crystal, space group, measured, theory, remark, volume [A^3/atom]
trigonal CuNiCo, "P3m1, No. 156", -, PBEsol, -, 10.7
delafossite CuRhO2, R-3m, volume = 11.71 Å³/atom (diffraction), PW91, -, 12.1
LuNbO4, P2/c, -, MACE-MPA-0 (machine-learned potential), -, 12.1
monoclinic As4S3Se3, "Cm, No. 8", -, MACE-MPA-0+D3(BJ) (machine-learned potential), -, 23.2
orthorhombic VGeO4, "Cmmm, No. 65", -, MACE-MPA-0 (machine-learned potential), -, 10.1
hexagonal WN, "P63mc, No. 186", WN (P-6m2): volume = 10.23 Å³/atom (diffraction), PET-OMat-S (machine-learned potential), -, 11.9
Ca2CuO3, Immm, volume = 12.56 Å³/atom (diffraction), optB88-vdW, -, 12.7
fcc Cu, -, volume = 11.81 Å³/atom (diffraction), PBEsol, -, 11.4
trigonal Mn3CdTe4, "P-3m1, No. 164", -, PBE, not the ground state, 24.7
orthorhombic NbB2, "Cmmm, No. 65", -, PBEsol, -, 9.1
trigonal InScYN3, "P3m1, No. 156", -, SevenNet-l3i5 (machine-learned potential), -, 13.1
cubic LaMg3, "Fm-3m, No. 225", volume = 26.16 Å³/atom (diffraction), PBEsol, -, 25.6
trigonal ZnMgO2, "P3m1, No. 156", -, PBE, -, 12.3
trigonal MgSiN2, "P3m1, No. 156", -, r2SCAN, -, 10.8
Sn3S2Se, Fmmm, -, PBE, -, 26.3
AlBN2, P3m1, -, LDA, -, 8.0